Computed values

La4N2O3 [C2/m], (010) surface, 7.3 Å film / r2SCAN+rVV10 / calculated band gap: 1.7 eV
Bi2Sb4O8BrCl [I4/mmm] / SG4 / calculated band gap: 0.5 eV
BaNiGe [Cmce], (001) surface, 3.9 Å film / hybrid DFT (HSE06) / calculated band gap: 1.0 eV
KAs2 [C2/m], (010) face, 10.9 Å slab / DFT (PBEsol) / calculated band gap: 0.2 eV
Zr2Co2Au [P4/mbm], (100) face, 3.4 Å slab / PBEsol+SOC / calculated band gap: 0.0 eV
Ca4IrPt [C2/c], (001) face, 10.5 Å slab / DFT (PBEsol) / calculated band gap: 0.0 eV
PdAg5Sn2 [P3m1], (11-20) face, 4.6 Å slab / hybrid DFT (HSE06) / calculated band gap: 0.0 eV
HfZrTi6Pd8In4Sb4 [C2] / hybrid DFT (HSE06) / calculated band gap: 0.7 eV
Hf3ZrFe4Cu2 [P1] / DFT (PBEsol) / calculated band gap: 0.0 eV
TiNb2Mo3 [P4/mmm] / hybrid DFT (HSE06) / calculated band gap: 0.0 eV
PdNi3GeSi [P3m1], (11-20) face, 7.9 Å slab / hybrid DFT (HSE06) / calculated band gap: 0.0 eV
BiSeBr [P6_3mc] / HSE06+D3 / calculated band gap: 1.9 eV [experimental value: BiSeBr (Pnma): band gap 1.5 eV (experimental value quoted from Springer Materials)]
OsAl2 [I4/mmm], (101) face, 8.9 Å slab / DFT (PBEsol) / calculated band gap: 0.0 eV
IrRu4Ni3 [P2/m] / DFT (r2SCAN) / calculated band gap: 0.0 eV
TiNb2Ru3 [P-3m1], (11-20) surface, 8.8 Å film / hybrid DFT (HSE06) / calculated band gap: 0.0 eV
LaIrRhSb2 [P4/nmm] / r2SCAN+SOC / calculated band gap: 0.0 eV
Zr2Ti2C3N [R-3m] / DFT-LDA / calculated band gap: 0.0 eV
LaY4 [R-3m], (10-11) face, 9.2 Å slab / hybrid DFT (HSE06) / calculated band gap: 0.0 eV
ordered Mg0.5Zn0.5S [P3m1], (11-20) face, 7.8 Å slab / mBEEF / calculated band gap: 3.7 eV
Ga3SeS2 [Cm] / HSE06+D3(BJ) / calculated band gap: 2.2 eV
VRhAs [Pnma] / HSE12s / calculated band gap: 0.0 eV
CsNiI3 [P63/mmc], (10-10) surface, 20.5 Å film / PBEsol+DMFT (remark: not the ground state) / calculated band gap: 3.8 eV [experimental value: bulk CsNiI3 (P63/mmc): optical gap 1.47 eV (powder, diffuse reflectance)]
YLuSc2Ta4O16 [C2] / hybrid DFT (HSE06) / calculated band gap: 5.4 eV
PdSeS [P3m1], sheet, 2 layers / r2SCAN+D3(BJ) / calculated band gap: 0.0 eV [experimental value: bulk PdSeS (PdS2 type): band gap 0.65 eV]
Zr6N5O [C2/m] / HISS / calculated band gap: 0.0 eV
Ti3WIr2, (110)-oriented film, approximately 9 Å thick, {110} in cubic notation, with nickel replacing the outermost iridium / HSE03 / calculated band gap: 0.0 eV
LiCaAs [Pnma], (001) face, 7.8 Å slab / hybrid DFT (HSE06) / calculated band gap: 1.3 eV
PbS [P6_3/mmc], (11-20) face, 12.2 Å slab / revTPSS / calculated band gap: 0.7 eV [experimental value: bulk PbS (NaCl type, Fm-3m): band gap 0.42 eV]
BiSb3S2Se2Te2 [Pm] / GW (G₀W₀@r2SCAN) / calculated band gap: 0.5 eV
Pt4Pd3Sb [I4/mmm], (100) face, 4.0 Å slab / HSE12s / calculated band gap: 0.0 eV
Ag2CrGaF8 [Cmmm], (010) surface, 11.4 Å film / DFT (r2SCAN) / calculated band gap: 2.5 eV
Sb2STe2 [Pm] / HSE06+D3 / calculated band gap: 0.5 eV